DFT results

| compound | symmetry | system | theory | remark | result | measured |
|---|---|---|---|---|---|---|
| Pt5InAs | P4/mmm | - | AM05 | - | formation energy from the elements -0.35 eV per atom | - |
| ZrAsBr | - | two-dimensional crystal, +4% biaxial strain in its plane | DFT (PBEsol) | - | total energy per atom referenced to zero strain 24.59 meV per atom; mean normal membrane stress (tension positive) 2.233 N/m | - |
| monoclinic GaMn3 | Pm | -0.75% biaxial strain in the (001) plane | DFT (PBEsol) | - | DOS near EF (about ±0.2 eV) 1.039 states/eV per atom; largest single-site spin moment (m_max) 2.244 μ_B; total energy per atom referenced to zero strain 1.689 meV per atom; mean in-plane normal stress in the tension-positive convention -2.649 GPa | unstrained GaMn3 (I4/mmm): ordered moment = 2 μB (powder, for Mn, neutron diffraction) |
| zinc-blende silicon carbide | - | +2% biaxial strain in the (001) plane | GW (G0W0@PBEsol) | - | computed smallest valence-to-conduction band gap at the same k-point 5.478 eV | unstrained SiC (cubic, F-43m): smallest direct gap = 6.0 eV (300 K) |
| Pb2ZrTiO6 | P4/mmm | - | DFT (PBEsol) | - | directionally averaged hole effective mass (harmonic mean) 0.433 m₀ | - |
| rhombohedral TiHfBN | R3m | -0.5% biaxial strain in the (0001) plane | DFT (PBE) | - | computed band gap 0.00 eV | - |
| tetragonal PdPtNb6 | P4/mmm | - | DFT (PBE) | - | theoretical density 10.31 g/cm^3; nearest-neighbor distance averaged over all atoms 2.825 Å; a-axis lattice constant 4.496 Å; lattice parameter c 6.846 Å; average Nb-site bond length (12 nearest neighbors) 2.943 Å | - |
| Na5AgF6 | P2/m | +2.4% uniaxial strain along [100], other dimensions held | DFT (PBE) | - | electron band mass 0.70 m₀ | - |
| tetragonal Ti3SrBa2O9 | P4mm | +3% biaxial strain in the (100) plane, other dimensions held | DFT (PBEsol) | doubtful | total energy per atom referenced to zero strain 19.23 meV per atom | - |
| cubic ruthenium diselenide (RuSe2) | Pa-3 | - | PW91 | - | computed smallest valence-to-conduction band gap at the same k-point 0.570 eV | - |
| rhombohedral HgPbSe2 | R3m | on the lattice of PbHgTe2 | r2SCAN+D3(BJ) | doubtful: the gap is so narrow that the bands may be inverted | directionally averaged hole effective mass (harmonic mean) 0.866 m₀ | - |
| trigonal NbCrN2 | P3m1 | - | MACE-MPA-0 (machine-learned potential) | - | c44 55.35 GPa; polycrystalline Poisson's ratio ν (Hill average) 0.357; longitudinal wave velocity of the polycrystalline aggregate 6.416 km s⁻¹; transverse acoustic velocity vT in polycrystalline form 3.028 km s⁻¹; Debye temperature (elastic) 450.5 K | - |
| schafarzikite-type NiSb2O4 | - | - | DFT (r2SCAN) | - | total magnetic moment per atom 0.00 μ_B/atom | - |
| tetragonal Pd3Ca2Ba2MgO8 | P4/mmm | - | DFT (PBEsol) | - | theoretical density 5.504 g/cm^3; nearest-neighbor distance averaged over all atoms 2.129 Å; a-axis lattice constant 3.954 Å; lattice parameter c 15.95 Å; average Mg-site bond length (2 nearest neighbors) 1.845 Å | - |
| trigonal VZrBa2S6 | P-3m1 | +1.5% biaxial strain in the (11-20) plane | CHGNet 0.3.0 (machine-learned potential) | - | total energy per atom referenced to zero strain 1.613 meV per atom; mean in-plane normal stress in the tension-positive convention 0.662 GPa | - |
| cubic potassium tantalate (KTaO3) | Pm-3m | +1.6% biaxial strain in the (001) plane, other dimensions held | DFT (PBEsol) | - | softest optical mode frequency at q = 0 (negative if unstable) -143.9 1/cm; average high-frequency dielectric constant 5.628; direction-averaged n(0) 2.372; double refraction (ne − no) -0.013 | unstrained KTaO3 (Pm-3m): electronic permittivity = 4.3 (single crystal, infrared reflectivity); unstrained KTaO3 (cubic, Pm-3m): refractive index = 2.24 (single crystal, at 623 nm) |